Simulation summary

| Formula | Symmetry | System | Method | Remark | Result | experimental value |
|---|---|---|---|---|---|---|
| ZnCdS₂ | Pm | - | GGA-PBEsol | - | theoretical VBM–CBM gap 1.41 eV | - |
| Hf3Co2CuAu2 | Ama2 | - | GGA-PBEsol | - | average volume per atom 16.0 Å^3/atom | - |
| BiAlO₃ | - | (100)-cut slab, about 8 Å thick (on the ordered crystal's own axes), with Sc for the outermost Bi | r²SCAN | - | theoretical direct gap E_g,dir 3.204 eV | - |
| Sc₂Ni₆Si(0001) | P-3m1 | 5.3 Å film | r²SCAN | - | mean nearest-neighbour (NN) spacing 2.336 Å; slab thickness between the outermost nuclei 3.340 Å; minimum interatomic distance 2.235 Å | - |
| AsSBr | P2₁/m | isolated sheet, 2 layers | TASK | - | theoretical VBM–CBM gap 2.03 eV | bulk AsSBr (phase not stated): band gap = 2.5 eV (temperature dependence of conductivity) |
| TiSnS₄ | P3m1 | neutral Va_Sn (site 1 of 2), 36-atom cell, from the pure elements | MACE-MPA-0+D3(BJ) (machine-learned potential) | - | defect formation energy 5.67 eV | - |
| TaVMoRu | P4mm | neutral vanadium-on-ruthenium antisite, 32-atom cell, from the pure elements | HSE | doubtful: it includes the strain energy of another functional's geometry | defect formation energy 1.02 eV | - |
| scandium niobate (ScNbO₄) | Cmmm | - | GW (G₀W₀@HSE06) | - | theoretical VBM–CBM gap 4.03 eV | ScNbO4 (P2/c): optical gap = 4.8 eV (from a fit with excitons, not a Tauc plot, at room temperature, by diffuse reflectance, on a powder) |